First-principles data

- orthorhombic BaGa$_{2}$Se$_{4}$ (Cccm, no. 66): PBE total magnetic moment per atom 0.00 μ_B/atom
- tetragonal GeB$_{2}$O$_{5}$ (P$\bar{4}$2$_{1}$m, no. 113): PBE volumetric mass density 2.05 g/cc, energy relative to competing phases 100 meV per atom, atomisation energy per atom 5.97 eV per atom
- orthorhombic VOF (Pmn2$_{1}$, no. 31): r2SCAN+U calculated band gap 0.66 eV
- orthorhombic AgGaTe$_{2}$ (Pna2$_{1}$, no. 33): HSE06 calculated minimum direct band gap 1.29 eV; vs measured: AgGaTe2 (chalcopyrite, I-42d): band gap 1.32 eV (300 K)
- orthorhombic RbAu (Pnma, no. 62): HSE06 calculated minimum direct band gap 0.82 eV, calculated E$_{gap}$ with SO coupling 0.83 eV
- Na3VNF5 (P-1): r2SCAN+U mean atomic volume 13.4 Å³ per atom
- monoclinic AgSrO$_{2}$ (C2/m, no. 12): GW (G0W0@r2SCAN) calculated band gap 1.67 eV
- monoclinic LiAuBr$_{4}$ (C2/c, no. 15): HSE06+D3 calculated band gap 1.87 eV
- monoclinic KMnF$_{4}$ (C2/c, no. 15), element: K: r2SCAN+U mean binding energy of potassium in the compound 5.89 eV per atom, average voltage for complete potassium deintercalation 5.89 V, volume expansion on K insertion, relative to the empty host 26.3 %, energy above competing phases after complete K removal 54 meV per atom, mean K extraction potential from full to zero K content 5.89 V
- monoclinic Mn(OH)$_{3}$·H$_{2}$O (Pc, no. 7): r²SCAN volumetric mass density 2.88 g/cc, energy relative to competing phases 49 meV per atom, atomisation energy per atom 3.89 eV per atom
- cubic Ti$_{2}$CoH$_{6}$ (Fm$\bar{3}$m, no. 225): r²SCAN volumetric mass density 4.48 g/cc, atomisation energy per atom 3.38 eV per atom, DOS at E$_{F}$ 0.329 per eV per atom
- orthorhombic Cs$_{3}$Au$_{3}$Sb$_{2}$ (Cccm, no. 66): r²SCAN calculated band gap 1.32 eV
- triclinic K$_{7}$Ni$_{2}$O$_{8}$ (P1, no. 1): r²SCAN (remark: the magnetic order is undecided) total magnetic moment per atom 0.00 μ_B/atom
- M'-type YTaO$_{4}$, without spin polarization: r²SCAN ΔH$_{f}$ -3.56 eV per atom; vs measured: YTaO4 (M' monoclinic, P2/c): formation enthalpy -2067 kJ/mol (powder, 298 K, oxide melt solution calorimetry with literature oxide enthalpies)
- tetragonal Cs$_{4}$BiCl (I4$_{1}$/amd, no. 141): r2SCAN+rVV10 mean atomic volume 54.5 Å³ per atom
- monoclinic RbIn$_{5}$S$_{8}$ (C2/m, no. 12): r2SCANh mean atomic volume 24.0 Å³ per atom
- monoclinic LaTiTaO$_{6}$ (Cc, no. 9): r²SCAN mean atomic volume 12.8 Å³ per atom
- rhombohedral TlAsS$_{2}$ (R$\bar{3}$m, no. 166): PBE mean atomic volume 23.4 Å³ per atom; vs measured: TlAsS2 (P21/c): volume 25.61 Å³/atom (diffraction)
- tetragonal NaCuSe (P4/nmm, no. 129): r²SCAN mean atomic volume 18.6 Å³ per atom; vs measured: volume 19.11 Å³/atom (diffraction)
- rhombohedral GdY$_{2}$H$_{4}$ (R$\bar{3}$m, no. 166): r²SCAN ΔH$_{f}$ -0.67 eV per atom
- Rb2LiIrF6 (Fm-3m), gap: HSE06, wavelength: 589, thickness: 500: r2SCAN with independent particles and HSE06's gap electronic contribution to the relative permittivity at the independent-particle level 2.49
- Li2TcBr6 (R-3): r2SCAN+rVV10 total magnetic moment per atom 0.00 μ_B/atom
- orthorhombic WOsGe (Pnma, no. 62): r²SCAN total magnetic moment per atom 0.00 μ_B/atom
- tetragonal CaBe$_{2}$N$_{2}$ (I4/mcm, no. 140): r2SCANh total magnetic moment per atom 0.00 μ_B/atom
- rhombohedral RaTcI$_{6}$ (R$\bar{3}$m, no. 166): r2SCAN+rVV10 calculated minimum direct band gap 0.87 eV
- half-Heusler LuPtSb (F$\bar{4}$3m, no. 216): PBE volumetric mass density 11.66 g/cc, atomisation energy per atom 5.29 eV per atom, DOS at E$_{F}$ 0.01 per eV per atom
- monoclinic BiMnO$_{3}$ (Pc, no. 7): r2SCAN+U+rVV10 mean atomic volume 12.5 Å³ per atom
- tetragonal YPd$_{5}$Au$_{2}$ (P4/mmm, no. 123): r²SCAN ΔH$_{f}$ -0.47 eV per atom
- AuScO2 (P63/mmc): PBE mean atomic volume 14.1 Å³ per atom
- LiVF4 (I41md): r2SCAN+rVV10 maximum local magnetic moment 1.51 Bohr magnetons, volume magnetization μ$_{0M}$ 0.37 T, lowest energy among non-FM spin configurations, referenced to FM 7 meV per magnetic atom
- monoclinic Co$_{2}$IrAs$_{3}$S$_{3}$ (P2$_{1}$, no. 4): r²SCAN volumetric mass density 7.67 g/cc, energy relative to competing phases 18 meV per atom, atomisation energy per atom 4.32 eV per atom
- tetragonal Hf$_{5}$NiOs$_{4}$ (P4/mmm, no. 123): r²SCAN mean atomic volume 16.9 Å³ per atom